Calculated properties

In experiments on TaN (P6/mmm), the volume is 11.28 Å³/atom (diffraction). In experiments on TaN (hexagonal), the formation enthalpy is -251 kJ/mol (298 K). LDA gives delta-TaN (Fm-3m) (compare: structure) a LDA equilibrium volume of 10.28 A^3/atom and an E_f (LDA) of -1.260 eV/atom.

r²SCAN gives rhombohedral Ba1 Bi2 Na4 (R-3m, rhombohedral) a mean atomic volume of 33.2 A^3/atom.